Simulation summary

Q: What does r2SCAN give for Ni₂PdCoSi₈ [Cm, no. 8]?
A: The D(E) averaged from about 0.4 eV below to about 0.4 eV above EF is 0.188 states/eV per atom.

Experimentally, Ag2Te (P21/c) at ambient pressure has a band gap of 0.06 eV.
Q: What does PBE+D3(BJ) give for Ag₂Te [F-43m, no. 216] (at a pressure of 1 GPa)?
A: The calculated VBM–CBM gap is 0.00 eV.

Q: What does r2SCAN give for Zr₂TiPb₃O₉ [Cmmm, no. 65] (at a pressure of 12 GPa)?
A: The a-axis length is 5.678 angstrom, the b is 17.12 angstrom, the unit-cell edge length c is 3.990 angstrom, the D_calc is 8.531 g/cm^3 and the average nearest-neighbor distance ⟨dNN⟩ is 2.088 angstrom.

Q: What does PBE give for Ti₈CaSr₇O₂₄ [Pm-3m, no. 221]?
A: The calculated Eg^dir is 1.810 eV.

Q: What does HSE06 give for HgCdSTe [P3m1, no. 156]?
A: The calculated VBM–CBM gap is 0.00 eV.

Task: estimate the PBE result for RuNi3Ge4 [Pm] (+3.6% uniaxial strain along [001]).
Answer: D(E) averaged from about 0.2 eV below to about 0.2 eV above EF 0.291 states/eV per atom

Q: What does PBE give for Sn₂Na₂O₃ [R-3m, no. 166]?
A: The direction-averaged hole mass mh (harmonic mean) is 0.241 m₀, the Hill-averaged shear modulus GH is 22.32 GPa, the E_Hill is 55.58 GPa, the C11 is 83.31 GPa and the C12 is 26.05 GPa.

Q: What does r2SCAN give for Zr₃Si₃N₈ [P-6, no. 174] (at the lattice parameters of Ge₃Si₃N₈)?
A: The calculated Eg^dir is 1.476 eV.

Q: What does PBE give for Bi₂O₂S [I4/mmm, no. 139]?
A: The calculated Eg^dir is 1.511 eV.

Q: What does r2SCAN give for Mo₃Hf₃C₂N₄ [P-3m1, no. 164]?
A: The D(E) averaged from about 0.4 eV below to about 0.4 eV above EF is 0.420 states/eV per atom.

Q: What does MACE-MPA-0 (machine-learned potential) give for NiMnFe₂B₄ [Pm, no. 6]?
A: The Hill-averaged shear modulus GH is 133.4 GPa and the E_Hill is 332.6 GPa.

Q: What does PBEsol give for Pt₆HfSi₆ [P6/mmm, no. 191] (at a pressure of 2.5 GPa) (remark: doubtful)?
A: The D(E) averaged from about 0.4 eV below to about 0.4 eV above EF is 0.453 states/eV per atom.

When ScN (Fm-3m) is measured, the formation enthalpy is -284.5 kJ/mol, or -1.474 eV/atom (single crystal, 298 K).
Q: What does PET-MAD-S 1.6 (machine-learned potential) give for B1 ScN?
A: The formation energy from the elements is -2.23 eV/atom.

In the lab, unstrained ZnGeP2 (I-42d) shows a volume of 20.05 Å³/atom (diffraction).
Task: estimate the PET-OMat-S (machine-learned potential) result for chalcopyrite ZnGeP₂ [I-42d, no. 122] (+0.5% uniaxial strain parallel to [001]).
Answer: cell volume per atom 20.5 A^3/atom

Q: What does GFN1-xTB (tight binding) give for W2MoVS8 [Pmm2] (-3% biaxial strain in the (010) plane, other dimensions held)?
A: The D(E) averaged from about 0.4 eV below to about 0.4 eV above EF is 0.342 states/eV per atom, the strain energy is 17.92 meV/atom and the average in-plane stress (tensile positive) is -6.264 GPa.

Q: What does r2SCAN give for Al₄CdO₇ [C2/c, no. 15] (+2.4% uniaxial strain parallel to [100])?
A: The cell volume per atom is 12.3 A^3/atom.

Q: What does PBE give for a sheet of LaYTe6 (+1.5% biaxial strain in its plane) (remark: doubtful)?
A: The D(E) averaged from about 0.2 eV below to about 0.2 eV above EF is 0.268 states/eV per atom.

Q: What does PBEsol give for AlScO₃ [R32, no. 155] (remark: doubtful)?
A: The direction-averaged hole mass mh (harmonic mean) is 1.773 m₀.

Task: estimate the MACE-MPA-0+D3(BJ) (machine-learned potential) result for AlLaTe₃ [P3m1, no. 156] (remark: without LO-TO splitting).
Answer: top zone-centre optical mode 358 1/cm

Task: estimate the r2SCAN result for Pb₃Si₅ [Amm2, no. 38] (+3.6% shear deformation between [001] and [010]).
Answer: calculated VBM–CBM gap 0.00 eV

When LiBiO3 (Pccn) is measured, the band gap is 1.63 eV.
Q: What does HSE06 give for LiBiO3 [R-3c]?
A: The calculated VBM–CBM gap is 1.69 eV.

Task: estimate the PBEsol result for HgGaTe2 [R-3m].
Answer: formation energy from the elements -0.17 eV/atom

Task: estimate the PBEsol result for Ir₅Ge₂Si₃ [P4/mmm, no. 123] (at the lattice parameters of Co₅Ge₂Si₃).
Answer: D(E) averaged from about 0.2 eV below to about 0.2 eV above EF 0.653 states/eV per atom

Task: estimate the PBEsol result for SbFeO₂F₂ [C2/c, no. 15] (at a pressure of 2 GPa).
Answer: magnetic moment per atom 0.00 μ_B/atom